Calculations on AgF in Pm-3m, No. 221 with hybrid DFT (HSE06) yield a calculated energy gap of 1.4 eV. Experiment gives AgF (phase not stated) a band gap of 2.8 eV (single crystal, indirect).
Calculations on ZrCoAl2 in Cmcm with DFT (r2SCAN) yield a calculated energy gap of 0.0 eV.
Calculations on pyrargyrite (Ag3SbS3) with hybrid DFT (HSE06) yield a calculated energy gap of 1.3 eV. Experimentally, Ag3SbS3 (R3c) has a band gap of 1.8 eV (pyrargyrite).
Calculations on ScCoSi2 in R-3m, No. 166 with DFT (r2SCAN) yield a calculated energy gap of 0.0 eV.
Calculations on CaBeC in P4/nmm, No. 129 with DFT (r2SCAN) yield a calculated energy gap of 0.0 eV.
Calculations on BiO2 in C2/c, No. 15 with hybrid DFT (HSE06) yield a calculated energy gap of 2.4 eV. Experiment gives BiO2 (C2/c) an optical gap of 2.0 eV (at an unstated temperature).
Calculations on CsAtF in I4/mmm, No. 139 with hybrid DFT (HSE06) yield a calculated energy gap of 2.1 eV.
Calculations on Cu3ScS3 in R-3, No. 148 with hybrid DFT (HSE06) yield a calculated energy gap of 1.9 eV. As measured, Cu3ScS3 (trigonal, P-3) has a band gap of 1.86 eV (thermal gap from conductivity).
With hybrid DFT (HSE06), we obtain for LiCoN in P21/c a calculated energy gap of 1.3 eV.
Calculations on Cu(OH)F in P21/c, No. 14 with hybrid DFT (HSE06) yield a calculated energy gap of 4.3 eV.
With hybrid DFT (HSE06), we obtain for CsCdSb in P-6m2 a calculated energy gap of 0.7 eV.
With DFT (r2SCAN), we obtain for NaSr2LaSe4 in Cmmm a calculated energy gap of 2.6 eV.
With DFT (r2SCAN), we obtain for Na2Cu7S8 in R-3m, No. 166 a calculated energy gap of 0.0 eV.
Calculations on Cs2SnGeI6 in Fm-3m, No. 225 with hybrid DFT (HSE06) yield a calculated energy gap of 0.8 eV. In the lab, Cs2SnGeI6 (alloy, R3m) shows a band gap of 1.5 eV (film, optical absorption).
With hybrid DFT (HSE06), we obtain for BaMgSi in I41md a calculated energy gap of 0.2 eV.
With DFT (PBE), we obtain for U2SbN2 in I4/mmm, No. 139 a calculated energy gap of 0.0 eV.
Calculations on K2LaBiTe4 in P2/m, No. 10 with HSE06+D3 yield a calculated energy gap of 2.2 eV.
Calculations on FeRuI6 in P-31m, No. 162 with r2SCAN+U yield a calculated energy gap of 0.3 eV.
Calculations on beta-LiAlO2 with hybrid DFT (HSE06) yield a calculated energy gap of 6.9 eV.
With hybrid DFT (HSE06), we obtain for Nb2Co2GeSi in R3m a calculated energy gap of 1.7 eV.
Calculations on K2Bi3 in Fmmm, No. 69 with r2SCAN+rVV10 yield a calculated energy gap of 0.0 eV.
Calculations on PbBiO2F in P3m1, No. 156 with hybrid DFT (HSE06) yield a calculated energy gap of 3.1 eV.
With DFT (r2SCAN), we obtain for CuPdCr4S8 in F-43m, No. 216 a calculated energy gap of 0.0 eV.
With an optimally tuned hybrid with spin-orbit coupling, we obtain for Rb2WNF5 in I4mm a calculated energy gap of 7.0 eV.
Calculations on CsYCd2Se4 in P3m1, No. 156 with hybrid DFT (HSE06) yield a calculated energy gap of 2.3 eV.
Calculations on TlCoF4 in P4/mbm, No. 127 with r2SCAN+U yield a calculated energy gap of 2.5 eV.
With hybrid DFT (HSE06), we obtain for LiCu3P8 in P-1, No. 2 a calculated energy gap of 1.5 eV.
Calculations on Zn2Al2TaN5 in Cc with DFT (r2SCAN) yield a calculated energy gap of 3.3 eV.
With DFT (r2SCAN), we obtain for Ba2CrOsO6 in R3m a calculated energy gap of 1.1 eV.
Calculations on GeIBr2 in C2/m, No. 12 with rev-vdW-DF2 yield a calculated energy gap of 1.8 eV.
With hybrid DFT (HSE06), we obtain for Na2GeTeO6 in P21/c, No. 14 a calculated energy gap of 2.8 eV.
With DFT (r2SCAN), we obtain for VRhAs in P4/nmm, No. 129 a calculated energy gap of 0.0 eV.